## HfSiGe2O8 [P-1, #2]
r²SCAN results
remark: doubtful: it includes the strain energy of another functional's geometry
formation energy: -2.52 eV/atom

## magnesium tin nitride (MgSnN2) [P-6m2, #187]
GGA-PBEsol results
remark: doubtful
mean density of states in a window of roughly ±0.2 eV centred on EF: 0.049 states/eV per atom

## wurtzite gallium nitride [P63mc, #186], 3 GPa
GGA-PBE results
cell parameter a: 3.200 Å
lattice parameter c: 5.214 Å
density: 6.012 g cm⁻³
average nearest-neighbor distance ⟨dNN⟩: 1.956 Å
average of the 4 shortest interatomic distances from the Ga site: 1.958 Å
expt.: GaN (hexagonal, P63mc) at ambient pressure: a = 3.19, c = 5.19 Å, density = 6.07 g/cm³

## molybdenum trioxide (MoO3), two-dimensional crystal
HSE06@PBE results
computed minimum direct band gap: 4.165 eV

## β-gallium(II) sulfide
PBE+D3 results
mean atomic volume: 22.2 Å^3/atom
expt.: volume = 21.57 Å³/atom (diffraction)

## Sn2S3Te [C2], at 0.5 GPa
r²SCAN results
mean atomic volume: 31.0 Å^3/atom

## RuNi [P4/mmm, #123], [001], [100] shear strain component = +3%
GGA-PBEsol results
mean density of states in a window of roughly ±0.2 eV centred on EF: 1.367 states/eV per atom
average Fermi velocity: 3.701 10⁵ m/s
strain energy: 6.516 meV per atom
shearing stress: 5.887 GPa

## ordered AlAs0.25P0.75 [P-43m, #215]
DFT-LDA results
average electron effective mass: 0.29 m_e

## Sn2SSe, sheet
PET-OMAD-S (machine-learned potential) results
lowest zone-centre optic mode frequency (negative when imaginary): -56.39 cm⁻¹

## Sn2SbCl [P-6m2, #187]
GGA-PBEsol results
cell parameter a: 4.290 Å
lattice parameter c: 7.380 Å
density: 5.572 g cm⁻³
average nearest-neighbor distance ⟨dNN⟩: 3.071 Å

## monoclinic hafnium oxide, under biaxial strain of +1% in the (010) plane
GGA-PBEsol results
computed band-gap energy: 4.07 eV
expt.: unstrained HfO2 (monoclinic, P21/c): band gap = 5.8 eV

## B2 CoFe [Pm-3m, #221], 3 GPa
r2SCAN+rVV10 results
mean atomic volume: 11.2 Å^3/atom
expt.: CoFe (Pm-3m) at ambient pressure: volume = 11.66 Å³/atom (diffraction)

## Ca2Mg2OF6 [Pmmn], -1% biaxial strain in the (001) plane
GGA-PBEsol results
computed minimum direct band gap: 4.674 eV

## MnP-type nickel germanide, uniaxial [100] strain of +1.6%
GGA-PBEsol results
cell parameter a: 5.415 Å
unit cell dimension b: 3.399 Å
lattice parameter c: 5.729 Å
density: 8.274 g cm⁻³
average nearest-neighbor distance ⟨dNN⟩: 2.330 Å
minimum first-shell distance around Ge: 2.330 Å
expt.: NiGe (Pnma): a = 5.381, b = 3.428, c = 5.811 Å (diffraction, on the paper's own axes)

## HgZn2S3 [P3m1, #156], under biaxial strain of -0.5% in the (0001) plane
DFT-LDA results
directionally averaged hole effective mass (harmonic mean): 0.296 m_e

## Pb2HfSnO6 [Fm-3m, #225]
GGA-PBE results
density: 9.439 g cm⁻³
average nearest-neighbor distance ⟨dNN⟩: 2.240 Å
cell parameter a: 8.283 Å
average of the 12 shortest interatomic distances from the Pb site: 2.929 Å